[DFT-PBEsol] tetragonal Y₄NbN₅(110) (I4), 5.3 Å thick: density of states within about 0.2 eV of the Fermi level = 0.527 states/eV per atom
[PBEsol+DMFT] orthorhombic CoNiGe (Pmc2₁): largest lasting moment of a d shell in the paramagnet = 0.295 μB, largest instantaneous moment of a d shell = 1.429 μB, mass enhancement of the quasiparticles = 1.485
[DFT-HSE06] trigonal Ti₂V₅W₅ (P3m1), neutral vacancy on the Ti sublattice (v_Ti) (14-fold site), 36-atom host supercell: density of states within about 0.4 eV of the Fermi level = 0.894 states/eV per atom
[DFT-r2SCAN] MnPd₂Ga, (100) surface slab, approximately 8 Å in thickness, {110}-oriented in the parent tetragonal frame, indium in place of the outermost gallium: density of states within about 0.2 eV of the Fermi level = 0.455 states/eV per atom, largest spin moment on one atom = 4.432 μB
[SevenNet-l3i5 (machine-learned potential)] BaZn2Si2 (I4/mmm), neutral O interstitial, 25-atom cell, from the pure elements: formation energy = -2.54 eV
[DFT-PBEsol] Pt4AgTe8 (I-4m2), P substituting for Te (4-fold site), 1 in 16: substitution energy = 0.15 eV
[DFT-HSE06] MgCu2In (Fm-3m), (110) surface, 4.4 Å film (remark: doubtful: it includes the strain energy of another functional's geometry): surface energy = 0.86 J/m2
[DFT-HSE06] tetragonal CaGe₃(100) (I4/mmm), 7.6 Å thick (remark: doubtful: it includes the strain energy of another functional's geometry): surface energy = 0.44 J/m2
[DFT-r2SCAN] monoclinic Cd₂Zn₃HgS₃Se₃ (Cm): volume = 24.1 Å³/atom
[PET-OMat-S (machine-learned potential)] hexagonal Zr₃FeAl₃Si₂ (P6̄2m): volume = 16.6 Å³/atom
[PBEsol+DMFT] monoclinic CoPt₃Ni₂Al₆ (C2/m) (remark: not the ground state): largest lasting moment of a d shell in the paramagnet = 0.633 μB, largest instantaneous moment of a d shell = 1.430 μB
[r2SCAN+SOC] orthorhombic Zr₃SiO(100) (Cmcm), 7.0 Å thick (remark: doubtful: it includes the strain energy of another functional's geometry): surface energy = 2.03 J/m2
[MACE-MPA-0 (machine-learned potential)] triclinic Na₂Li₄W₃O₁₂ (P1̄): transverse speed of sound in a polycrystal = 1.707 km/s, elastic Debye temperature = 226.7 K
[DFT (LDA)] cubic ScTaRuFe(110) (F4̄3m), 8.7 Å thick: density of states within about 0.2 eV of the Fermi level = 0.868 states/eV per atom
[PET-OMat-S+D3(BJ) (machine-learned potential)] monoclinic Cs₂Li₃Br₅ (C2/m): volume = 30.3 Å³/atom
[optB88-vdW] Sc3Pd4Ag (R-3m): density of states within about 0.4 eV of the Fermi level = 0.609 states/eV per atom
[DFT-r2SCAN] rhombohedral La₂Rh₃Zn (R3̄m), neutral vacancy on the Rh sublattice (V_Rh), pure-element reservoirs, 24-atom supercell: formation energy = 1.82 eV
[DFT-PBEsol] cubic TiPd₂In (Fm3̄m): formation energy = -0.60 eV/atom
[DFT (LDA)] RuRhPtAl3 (Amm2), (010) surface, 6.2 Å film: theoretical band gap = 0.00 eV
[DFT-r2SCAN] cubic Sc₆In₂O (Fm3̄m), neutral vacancy on the O sublattice (V_O), 36-atom host supercell: density of states within about 0.4 eV of the Fermi level = 1.053 states/eV per atom
[r2SCAN+SOC] orthorhombic Zr₃AlC (Cmcm) (remark: doubtful: it includes the strain energy of another functional's geometry): formation energy = -0.71 eV/atom
[DFT-HSE06] Mg2ZnSn5O8 (Pmm2), Li substituting for Mg (site 2 of 2), 1 in 4: theoretical widest gap near the Fermi level = 1.482 eV, theoretical gap between filled and empty levels = 0.000 eV
[HSE06+D3(BJ)] monoclinic W₄S₇Te (Pm), Se incorporated on the S sublattice (Se_S) (site 7 of 7), 1 of 28 replaced: theoretical widest gap near the Fermi level = 1.271 eV, theoretical gap between filled and empty levels = 1.271 eV
[DFT-r2SCAN] ScTaO4 (Pmn21), (100) surface, 3.9 Å film: electron affinity = 2.58 eV
[PBEsol+DMFT] cubic TiCoPdGa (F4̄3m), Ir incorporated on the Co sublattice (Ir_Co), 1 of 8 replaced: largest lasting moment of a d shell in the paramagnet = 0.860 μB, largest instantaneous moment of a d shell = 1.582 μB
[r2SCAN+rVV10] trigonal Mg₃H₄Si₂O₉ (P31m): volume = 9.8 Å³/atom; vs observed: volume = 9.94 Å³/atom (diffraction)
[DFT-r2SCAN] tetragonal Zr₂TiZn₃(101) (P4/mmm), 9.2 Å thick: mean distance to the nearest neighbour = 2.761 Å, distance between the film's outermost nuclei = 8.272 Å, shortest distance between two atoms = 2.674 Å
[DFT-HSE06] trigonal Y₃AuAl₃Si₂ (P31m), neutral vacancy on the Au sublattice (V_Au), 54-atom host supercell: density of states within about 0.4 eV of the Fermi level = 0.338 states/eV per atom
[DFT-HSE06] WRh₂Cu, (100) surface slab, approximately 8 Å in thickness, {110}-oriented in the parent tetragonal frame, cobalt in place of the outermost copper (remark: doubtful): work function = 4.84 eV
[DFT-r2SCAN] tetragonal Pd₂InGa(110) (P4/mmm), 6.5 Å thick: work function = 4.64 eV
[DFT-r2SCAN] MgScCu₂, (101̄0) surface slab, slab thickness of about 11 Å, indexed in the ordered cell, Cu atoms nearest the surface replaced with Au: theoretical band gap = 0.00 eV
[DFT-r2SCAN] hexagonal YZnGe (P6₃/mmc), Cu incorporated on the Zn sublattice (Cu_Zn), 1 of 12 replaced: lattice constant a = 4.182 Å, lattice constant c = 15.90 Å, mean distance from the doped site to its 3 nearest neighbours = 2.425 Å, change in volume per atom = -0.297 %